Mo₂SSeTe₂ (P3m1), Sb_Mo (next to 6 Te), substituted fraction x = 1/8 by r2SCAN+rVV10 → unit-cell parameter c 14.09 Å, mean distance between the dopant and its 6 nearest neighbours 2.921 Å, ΔV/V (per-atom volumes) 4.434 %
HfSiO4 (Cmmm), (010) surface, 9.8 Å film by PBE0@PBE → CBM depth below vacuum 4.81 eV
beta-Zn2V2O7 (C2/m) by DFT-PBEsol → minimum distance between any two atoms 1.701 Å
Ba₆HfTiO₁₀ (I4̄2m) by DFT-PBE (remark: doubtful) → electron effective mass m* 1.15 mₑ
Pt₃TeSSe₄(010) (Cm), 5.7 Å thick by DFT (LDA) → calculated band gap 0.00 eV
HfZrH₄(010) (C2/m), 7.0 Å thick by DFT (LDA) → work function Φ 3.30 eV
face-centered cubic copper by PET-OMAD-S (machine-learned potential) → cell volume per atom 11.3 A^3/atom; vs lab value: volume = 11.81 Å³/atom (diffraction)
TiNbAlC(101̄0) (P3̄m1), 13.3 Å thick by PET-OMat-S (machine-learned potential) → specific surface energy 2.56 J/m²
Mg₄AsBr₃Cl₂ (P6̄2m) by DFT-r2SCAN → cell volume per atom 26.4 A^3/atom
ZrMoS₄ (P6̄m2), Ti_Zr, substituted fraction x = 1/4 by PBE+D3(BJ) → substitution energy E_sub 0.22 eV
Ca₃BN₃ (P4/mmm) by DFT-PBE → unit cell dimension a 3.571 Å, unit-cell parameter c 8.167 Å; vs lab value: a = 3.549, c = 8.214 Å (diffraction)
Ta2MoCo9 (R-3m), (0001) surface, 12.3 Å film by DFT-r2SCAN → work function Φ 5.04 eV
TiNbB₂(010) (Amm2), 4.9 Å thick by DFT-r2SCAN → N(E) within ~0.2 eV of E_F 0.916 states/eV per atom
HfPdBi (I4mm) by DFT-PBE → N(E) within ~0.2 eV of E_F 0.483 states/eV per atom, mean Fermi speed 5.310 10⁵ m/s, G_VRH 24.95 GPa, VRH Young's modulus 68.18 GPa, C11 138.4 GPa, C12 70.37 GPa
Sr₂HfO₄(010) (Pbam), 10.3 Å thick by PBE0@PBE → VBM depth below vacuum 6.00 eV
LiMg₇ (P6̄m2), Zr_Li, 11.1% Zr doping by DFT-PBE → N(E) within ~0.4 eV of E_F 0.409 states/eV per atom
CdSiBi₂(110) (I4̄2d), 11.5 Å thick by r2SCAN+D4 → CBM depth below vacuum 4.14 eV
NbC (F-43m), neutral Nb vacancy, 32-atom cell, Nb-rich by SevenNet-0 (machine-learned potential) → defect formation enthalpy ΔH_f 5.00 eV
double perovskite La₂CoRuO₆(010), 8.6 Å thick by PW91 → work function Φ 4.03 eV
Zr₂Mo₂C₃Si (P6₃mc) by DFT-PBEsol → N(E) within ~0.4 eV of E_F 0.371 states/eV per atom
rock-salt germanium monoselenide (Fm3̄m) by rev-vdW-DF2 → maximum zone-centre vibrational frequency of the computational cell 104.2 cm-1
SbAsI6 (R3) by PBE+D3(BJ) (remark: doubtful) → electron effective mass m* 0.50 mₑ
aluminum antimonide (R3̄m), two-dimensional structure, 2-layer by optB88-vdW → N(E) within ~0.2 eV of E_F 0.450 states/eV per atom
scandium aluminate (R3c) by DFT-PBE → softest optical mode frequency at q = 0 (negative if unstable) 227.6 cm-1